CHGNet 0.3.0 (machine-learned potential) run on Rb2NiPbO4 [P2/m] finished: cell volume per atom = 15.7 Å3/atom
GGA-PBEsol run on sodium bismuth titanate [R3], biaxially strained by -1.2% in the (0001) plane finished: cell volume per atom = 11.4 Å3/atom
GGA-PBEsol run on BaCrF6 [Fm-3m], spin spiral with a rotation angle of 120° finished: near-Fermi-level density of states (DOS, window half-width ≈ 0.4 eV) = 0.524 states/eV per atom, maximum atom-resolved spin moment = 1.577 Bohr magnetons
PET-OMAD-S (machine-learned potential) run on Zn3Al4Ga [R-3m], sheared by +2.4% between the [1-100] and [11-20] axes finished: energy difference ΔE with respect to the unstrained lattice = 0.724 meV per atom, τ = 0.580 GPa
r2SCAN meta-GGA run on Ta4NbV3Fe4 [P2/m] finished: calculated E_g = 0.00 eV
N12-SX run on Rb2LaInO4 [P2/m] finished: calculated E_g = 3.49 eV
HSE06 hybrid DFT run on Al4SiO8 [C2/m], biaxially strained by -3.6% in the (001) plane finished: maximum distance from Si to its first-shell neighbors = 1.814 Å, ε_⊥ (normal to the (001) plane) = 2.423 %
mTASK run on AuTaBr6 [R-3], 4 GPa finished: calculated E_g = 1.15 eV
r2SCAN meta-GGA run on HgInSb [C2/m], on the lattice of HgBiSb finished: calculated E_g = 0.00 eV
G0W0+BSE run on ordered Sn0.5Ge0.5O2 [I-4] finished: median ħω of optical transitions = 9.769 eV
TM run on Ti2HgBr4 [C2/m] (remark: doubtful: it includes the strain energy of another functional's geometry) finished: heat of formation = -1.12 eV per atom
rMS-RPBEl run on AgPd2Zn [Fm-3m], initial symmetry I4/mmm finished: heat of formation = -0.29 eV per atom
MACE-MPA-0 (machine-learned potential) run on TiFeCoGa [F-43m] finished: Voigt–Reuss–Hill shear modulus = 96.76 GPa, Young's modulus (Voigt–Reuss–Hill average) = 246.9 GPa, C11 = 263.2 GPa, C12 = 143.5 GPa, C44 = 133.5 GPa, ν_VRH = 0.276
GGA-PBEsol run on Mg6Co2Ag [P-3m1] finished: bulk modulus K = 65 GPa
r2SCAN meta-GGA run on W2CoPt [Pmmm] finished: ν_VRH = 0.311, longitudinal sound velocity v_l (polycrystalline) = 4.928 km s⁻¹, speed of sound (shear waves, polycrystal) = 2.582 km s⁻¹, Θ_D (elastic) = 353.6 K
r²SCANh run on sodium bismuth sulfide [R3m], R3m-ordered, unlike-pair fraction 55% finished: calculated E_g = 2.39 eV; vs expt.: NaBiS2 (alloy, Fm-3m): band gap 1.4 eV (nanostructure, optical absorption)
GGA-PBEsol run on chalcopyrite copper gallium diselenide [I-42d], biaxially strained by +0.8% in the (110) plane finished: cell volume per atom = 21.9 Å3/atom; vs expt.: unstrained CuGaSe2 (I-42d): volume 21.76 Å³/atom (293 K, diffraction)
GGA-PBEsol run on Al2NP [R3m], at 6 GPa finished: calculated E_g = 0.00 eV
SevenNet-0 (machine-learned potential) run on Ba6SnO8 [Fm-3m] finished: heat of formation = -2.42 eV per atom
HSE06+D3 run on Mo3S4Se2 [Cm], biaxially strained by +3% in the (001) plane finished: calculated E_g (direct) = 1.940 eV, energy difference ΔE with respect to the unstrained lattice = 11.26 meV per atom, average in-plane stress (tensile positive) = 3.029 GPa
r2SCAN meta-GGA run on CoIrSb2O8 [P-1], biaxially strained by +0.75% in the (010) plane finished: cell parameter a = 4.589 Å, unit-cell edge length b = 5.267 Å, lattice parameter c = 6.015 Å, ρ = 7.638 g/cm3, average nearest-neighbor distance = 1.922 Å, minimum first-shell coordination distance d_min of O = 1.850 Å
GGA-PBEsol run on ZrTa2Fe3 [P4/mmm], +2.4% biaxial strain in the (001) plane, other dimensions held finished: average in-plane stress (tensile positive) = 10.42 GPa
DFT-LDA run on TaWZr2S8 [P3m1] finished: near-Fermi-level density of states (DOS, window half-width ≈ 0.4 eV) = 0.313 states/eV per atom
GGA-PBEsol run on Ag7Co2Sn2Sb [P-3m1], 12 GPa finished: total magnetic moment per atom = 0.04 Bohr magnetons per atom